At the r2SCAN+D4 level, B2 iron monoaluminide shows a bulk modulus of 110 GPa. When FeAl (Pm-3m) is measured, the bulk modulus is 152 GPa.

At the revPBE+D3 level, samarium orthoaluminate perovskite shows a static permittivity of 19.2. As measured, it has a static permittivity of 19.

According to r2SCAN0, Ba8Sn4S15 (Pca21) (on the r2SCAN+rVV10 structure) has a calculated band gap of 3.73 eV. As measured, it has a band gap of 2.31 eV (orthorhombic).

According to HSEsol, cubic elpasolite MnKCs2F6 has an isotropic shear modulus of 18.7 GPa, an isotropic Young's modulus of 48.3 GPa and an isotropic Poisson's ratio of 0.292.

At the SCAN level, LBO (lithium triborate) (Pna21) shows an energy of formation of -2.62 eV per atom. As measured, it has a formation enthalpy of -1113.7 kcal/mol for Li2B6O10 (polycrystal, 298 K, solution calorimetry).

According to r2SCAN, corrected for spin-orbit coupling, defect chalcopyrite HgIn2Te4 (I-4) has an energy of formation of -0.41 eV per atom.

According to vdW-DF-cx, manganese bromide (P-3m1) has an energy of formation of -0.77 eV per atom. In the lab, MnBr2 (P-3m1) shows a formation enthalpy of -91 kcal/mol (298 K).

At the r2SCAN+D3 level, β-pyrochlore Os2CsO6 shows a volume of 14.5 Å³ per atom.

According to RPBE, rock-salt quicklime (Fm-3m) has an isotropic shear modulus of 67.9 GPa, an isotropic Young's modulus of 165 GPa, an isotropic Poisson's ratio of 0.211, an elastic constant C11 of 175 GPa, an elastic constant C12 of 54.8 GPa and an elastic constant C13 of 54.8 GPa. Experiment gives it a shear modulus of 81 GPa (rock salt, 298 K, Hill average of single-crystal constants, ultrasonic pulse), a Young's modulus of 200 GPa (ceramic), a Poisson's ratio of 0.21 (300 K, isotropic average from elastic moduli), a C11 of 223 GPa (NaCl type, single crystal, 298 K, adiabatic) and a C12 of 57.7 GPa (lime, single crystal, 298 K).

According to r2SCAN-L, orthorhombic potassium thioantimonate has an energy of formation of -1.03 eV per atom.

At the PBE0 level, fluorite cadmium(II) fluoride shows a bulk modulus of 105 GPa. When it is measured, the bulk modulus is 105.4 GPa (fluorite, 295 K, adiabatic, ultrasonic pulse).

At the DFT (LDA) level, potassium fluoride (Fm-3m) shows a highest phonon at Γ with LO-TO splitting of 339 cm⁻¹ and a LO phonon at Γ of 339 cm⁻¹. As measured, it has a zone-centre LO phonon of 326 cm⁻¹ (cubic).

At the PBE0 level, zinc-blende gallium(III) arsenide shows an elastic constant C33 of 119 GPa, an elastic constant C44 of 60.9 GPa and an elastic constant C66 of 60.9 GPa. In experiments on it, the C44 is 59.44 GPa (β-ZnS type, single crystal, 298 K).

At the r2SCAN+D3 level, zinc-blende boron phosphide (remark: of the electrons alone, at long wavelengths) shows a refractive index of 2.96 and a birefringence of 0.000. When it is measured, the refractive index is 3.3 (at 496 nm, 298 K, Brewster angle).

According to HSEsol, kagome-staircase nickel orthovanadate has a calculated band gap of 3.87 eV. Measurements on Ni3V2O8 (Cmce) find a band gap of 2.35 eV (Kagome staircase, commensurate antiferromagnetic state, single crystal, 1.6 K, optical absorption).

At the PBE0 level, AlMnCu2 Heusler alloy shows a net moment of 1.03 μB per atom. Experimentally, AlMnCu2 (Fm-3m) has a saturation moment per atom of 1.02 μB (printed as average moment per Mn atom).

According to r2SCAN+D4, tungsten oxide tetrafluoride (P-1) has a lattice constant a of 5.001 Å, a lattice constant b of 8.573 Å, a lattice constant c of 8.596 Å, a cell angle α of 112.49 degrees, a cell angle β of 93.91 degrees and a cell angle γ of 94.10 degrees.

At the DFT (LDA) level, Li2MoO6Te (P21/c) shows an energy of formation of -2.08 eV per atom.

At the DFT (LDA) level, magnesium bromide (P-3m1) shows a calculated band gap of 4.15 eV. When it is measured, the band gap is 8.2 eV.

At the DFT-HSE06 level, wulfenite (lead(II) molybdate) shows a lattice constant a of 5.462 Å and a lattice constant c of 12.172 Å. In experiments on PbMoO4 (I41/a), a = 5.435, c = 12.11 Å (wulfenite).

At the revPBE level, tetraindium triselenide (Pnnm) shows a longitudinal speed of sound of 2.32 km/s, a transverse speed of sound of 1.41 km/s and a Debye temperature of 144 K. Measurements on In4Se3 (Pnnm) find a longitudinal speed of sound of 3.15 km/s (polycrystal, ultrasonic measurement), a transverse speed of sound of 1.81 km/s (polycrystal, ultrasonic measurement) and a Debye temperature of 198 K (from elastic constants, ultrasonic pulse-echo).

At the DD-r2SCANH with spin-orbit coupling level, rock-salt RbBr (Fm-3m) (on the r2SCAN+rVV10 structure) shows a calculated band gap of 7.38 eV. Measurements on it find a band gap of 7.4 eV (rocksalt).

According to PET-OMATPES (a learned potential that was trained on r2SCAN), at its own relaxed structure and not DFT's, pyrite iron(II) disulfide (Pa-3) has a volume of 13.1 Å³ per atom. Experimentally, FeS2 (Pa-3) has a volume of 13.24 Å³/atom (diffraction).

At the BEEF-vdW level, In5RhCe (P4/mmm) shows a lattice constant a of 4.758 Å and a lattice constant c of 7.648 Å. As measured, it has a = 4.653, c = 7.538 Å (tetragonal HoCoGa5 type, single crystal, powder x-ray diffraction).

At the r2SCAN0 level, LaCsP4O12 (P21) shows a volume of 16.3 Å³ per atom. Experimentally, LaCsP4O12 (P21) has a volume of 16.23 Å³/atom (293 K, diffraction).

According to G₀W₀@r2SCAN, CsBiGeS4 (P21/c) (on the r2SCAN+rVV10 structure) has a calculated least direct gap of 3.19 eV.

At the r2SCANh, Reuss's bound, as under hydrostatic pressure level, NaSi3BO8 (P-1) shows a bulk modulus of 71 GPa. As measured, NaSi3BO8 (P-1) has a bulk modulus of 69 GPa (reedmergnerite, single crystal, high-pressure X-ray diffraction).

At the G₀W₀@r2SCAN level, CsScSe2O6 (Pnma) (on the r2SCAN structure) shows a calculated band gap of 7.18 eV. As measured, it has an optical gap of 5.2 eV (298 K, UV-vis diffuse reflectance).

At the MS2 level, cerussite (lead carbonate) (Pnma) shows a volume of 13.4 Å³ per atom. In experiments on it, the volume is 13.54 Å³/atom (diffraction).

At the r2SCAN+D3 level, pyrite-type nickel disulfide (Pa-3) (remark: in its own antiferromagnetic order) shows a net moment of 0.00 μB per atom.

According to PBEsol-1/2, SrAl2O4 (P21) (on the r2SCAN structure) has a calculated band gap of 7.11 eV. As measured, it has an optical gap of 6.5 eV (onset of fundamental absorption in VUV spectra).

According to SCAN, CsLu7Se11 (Cmce) has a lattice constant a of 15.876 Å, a lattice constant b of 13.834 Å and a lattice constant c of 19.488 Å. Experimentally, it has a = 15.849, b = 13.858, c = 19.509 Å (293 K, diffraction, on the paper's own axes).